DFT results

* LiVO3 (Cm): HSE06 calculated minimum vertical band gap 4.505 eV; vs measured: LiVO3 (C2/c): band gap = 3.1 eV (powder, 295 K, diffuse reflectance)